Compound, Space group, System, Functional, Result, measured
Ta2WO8, Pmma, -, r2SCANh, net magnetic moment 0.0 μB/atom, -
MnPtAs, F-43m, -, r2SCAN, largest atomic moment 4.02 μB; magnetisation 0.89 T; size of the spin polarisation at Fermi level 51 %; lead of parallel spins over the best other order 108.2 meV per magnetic atom, -
MnPd2Zn, I4/mmm, -, PBE, formation energy -0.4 eV/atom, -
K2PtP2, Cmcm, compare: mixture, RPBE, volume in RPBE 29.03 Å³ per atom; formation energy in RPBE -0.547 eV per atom, -
thallium oxychloride (TlOCl), Pmmn, -, r2SCAN, volume 22 Å³/atom, -
NbSb, P6_3/mmc, -, r2SCAN, density 8.42 g/cm³; energy above competing phases 157 meV/atom; cohesive energy 4.69 eV/atom; states at Fermi level 0.42 per eV per atom, -
Mn2Fe3Ge2, R3m, -, PBE, volume 13 Å³/atom, -
potassium perrhenate (KReO4), I4_1/a, -, PBE, volume 18 Å³/atom, volume = 16.92 Å³/atom (diffraction)
SrCu(SeO3)2, C2/c, -, r2SCAN, density 4.39 g/cm³; energy above competing phases -11 meV/atom; cohesive energy 4.22 eV/atom, -
Cs4I3F, I-4m2, -, HSE06, calculated least direct gap 4.64 eV, -
Tl2CrVCl6, C2, -, r2SCAN, net magnetic moment 0.0 μB/atom, -
inverse perovskite strontium lithium hydride, -, -, PBE, calculated least direct gap 2.91 eV, -
SrGdCrO4, C2/m, -, r2SCAN, net magnetic moment 1.0 μB/atom, -
La2Y4Se9S2, Pm, spin-unpolarized, r2SCAN, shear modulus 36 GPa; Young's modulus 92 GPa, -
Sc2AlO3N, R3m, -, r2SCAN, density 3.98 g/cm³; energy above competing phases 76 meV/atom; cohesive energy 6.71 eV/atom, -
GdCdTl, P63mc, -, r2SCAN, calculated band gap 0.0 eV, -
YRhAl, Pnma, -, r2SCAN, net magnetic moment 0.0 μB/atom, -
TiBeSi2, P4/nmm, -, r2SCAN, net magnetic moment 0.0 μB/atom, -
CaCoF4, C2/c, -, r2SCAN+U, volume 12 Å³/atom, -
TaPt2, I4/mmm, -, r2SCAN, volume 16 Å³/atom, TaPt2 (Cmcm): volume = 15.90 Å³/atom (diffraction)
cubic cesium titanium iodide, -, -, HSE06, calculated least direct gap 1.83 eV, -
Ni2VO4, Fd-3m, -, r2SCAN, net magnetic moment 0.4 μB/atom, -
Fr2NaAcCl6, P-3m1, -, HSE06, calculated band gap 6.0 eV, -
Li3Cu3O4, Cmmm, -, "r2SCAN linear response, mean field", mean-field Néel temperature by linear response 379 K, -